M-YTaO₄
functional: HSE
calculated band gap: 5.67 eV
observed: optical gap = 5.0 eV (single crystal, absorption edge from Tauc plots of polarized transmittance)

NbMoPt₂Al₄ (#25), neutral Nb on the Mo site (Nb_{Mo}), pure-element reservoirs, 32-atom supercell
functional: r²SCAN
remark: doubtful: a reported test of magnetic order or of stability may not show what is said of it
defect formation energy: -0.66 eV

Mn2Pd3Au6 (C2/m)
functional: LDA
net moment: 0.76 μB/atom

MgPt₇ (#225), Ag replacing Pt (Ag_{Pt}) (next to 12 Pt), 1/28 substitution
functional: GGA-PBEsol
density of states within about 0.4 eV of the Fermi level: 0.996 states/eV per atom

ZrNi₆Ge₆ (#162), Al replacing Ge (Al_{Ge}) (site 2 of 3), 1/18 substitution
functional: SOGGA
remark: doubtful: it includes the strain energy of another functional's geometry
substitution energy: -0.45 eV

LiOH (P4/nmm), neutral Li interstitial, 48-atom cell, from the pure elements
functional: r2SCAN+D3(BJ)
defect formation energy: 0.93 eV

La₂Pd₂Sn (#127), (100) face, film 3.9 angstroms in thickness
functional: HSE
remark: doubtful: it includes the strain energy of another functional's geometry
surface energy: 1.13 J/m2

Mn2ZnC (P63/mmc), (10-10) surface, 7.3 Å film
functional: HSE
density of states within about 0.2 eV of the Fermi level: 0.280 states/eV per atom
largest spin moment on one atom: 3.657 μB